DFT results

Formula  Symmetry  System  Method  Remark  Result  experiment
Sr2TiNbO6  P4/mmm  -0.8% biaxial strain in the (100) plane  GGA-PBE  -  c-axis length 7.937 Å; density 5.392 g cm⁻³; average nearest-neighbor distance 2.134 Å; shortest Ti–neighbor distance in the first coordination shell 1.971 Å; longest center-to-vertex distance in the Ti coordination polyhedron 2.012 Å; out-of-plane strain ε_⊥ for the (100) orientation 0.448 %  -
WTiO4  No. 65  -  GGA-PBE  -  enthalpy of formation -2.4 eV atom⁻¹  -
ordered Hf0.6Zr0.4O2  No. 139  +3% (001) biaxial strain, out-of-plane dimension fixed  MACE-MPA-0 (machine-learned potential)  -  strain energy 36.86 meV per atom; ⟨σ_∥⟩ (tension positive) 16.69 GPa  -
Hf2TiO6  No. 71  -  GGA-PBEsol  without LO-TO splitting  highest phonon wavenumber at q = 0 (without LO–TO splitting) 674 cm-1  -
WC-type TaN  -  under biaxial strain of +1% in the (0001) plane  CHGNet 0.3.0 (machine-learned potential)  -  average volume per atom 11 A^3/atom  unstrained TaN (P-6m2): volume 10.78 Å³/atom (diffraction)
Ti3SnS8  P-4m2  -  GGA-PBE  -  average volume per atom 19 A^3/atom  -
SnVS3Se  No. 156  at a pressure of 6 GPa  r2SCAN+rVV10  -  magnetic moment 0.2 μB/atom  -
NbMoNi6  No. 187  -  GGA-PBEsol  -  enthalpy of formation -0.2 eV atom⁻¹  -
AlVC2  No. 156  -  PET-OMAD-S (machine-learned potential)  -  compression modulus 188 GPa  -
zinc-blende ZnS  -  uniaxial strain ε = +1.6% along [111]  Stillinger-Weber (force field)  -  average volume per atom 20 A^3/atom  unstrained ZnS (F-43m): volume 19.78 Å³/atom (diffraction)
YI3  -  atomically thin sheet, at the lattice parameters of SbI3  PET-MAD-S 1.6 (machine-learned potential)  without LO-TO splitting  highest phonon wavenumber at q = 0 (without LO–TO splitting) 201 cm-1  -
ordered W0.5Mo0.5  No. 67  +1.6% (001) biaxial strain, out-of-plane dimension fixed  DFT-LDA  -  DOS near E_F (about ±0.2 eV) 0.562 states/eV per atom; strain energy 17.31 meV per atom; ⟨σ_∥⟩ (tension positive) 10.71 GPa  -